First-principles data

orthorhombic SnSi$_7$ (Pmm2) was studied in PET-OMat-S (machine-learned potential), where its volume equals 22.0 Å³/atom.

Within r2SCAN+rVV10, orthorhombic Ti$_5$Cu (Cmmm) is found to have a volume of 16.0 Å³/atom.

monoclinic La$_2$YTl$_3$Se$_6$ (C2/m) was studied in r2SCAN, where its volume equals 31.3 Å³/atom.

rhombohedral MgRh$_5$ (R32) (+2.4% biaxial strain parallel to (0001)) was studied in r2SCAN, where its volume equals 14.4 Å³/atom.

monoclinic TiZrS$_3$Se (Pm) was studied in optPBE-vdW, where its volume equals 22.6 Å³/atom.

Within PBEsol, orthorhombic yttrium orthoaluminate (Pnma) (under 3 GPa) is found to have a volume of 10.0 Å³/atom. As measured, YAlO3 (P63/mmc) at ambient pressure has a volume of 12.34 Å³/atom (diffraction).

Within PBEsol, tetragonal TiZnBi (I4/mmm) is found to have a volume of 19.8 Å³/atom.

trigonal BaSnV$_2$O$_8$ (P-3m1) was studied in PET-OMat-S (machine-learned potential), where its volume equals 17.2 Å³/atom.

Within r2SCAN, rhombohedral LiScPb$_2$O$_6$ (R3) is found to have a volume of 12.6 Å³/atom.

TiIr7 (Fm-3m) (+1% biaxial strain in the (001) plane) was studied in r2SCAN+SOC, where its volume equals 14.4 Å³/atom.

tetragonal Li$_2$InGaSe$_4$ (I-42m) was studied in r2SCAN, where its volume equals 24.5 Å³/atom.

orthorhombic NbV$_2$Si$_6$ (C222) was studied in r2SCAN, where its volume equals 13.2 Å³/atom.

cubic Ti$_3$Te (Pm-3m) was studied in LDA, where its volume equals 16.6 Å³/atom.

Within PBEsol, tetragonal SrZn$_2$PtGe (I4mm) is found to have a volume of 19.4 Å³/atom.

hexagonal barium telluride (P6$_3$/mmc) was studied in r2SCAN, where its volume equals 43.8 Å³/atom. When BaTe (Fm-3m) is measured, the volume is 42.62 Å³/atom (diffraction).

Within PBEsol, tetragonal VRu$_2$Si (P4/mmm) is found to have a volume of 12.6 Å³/atom.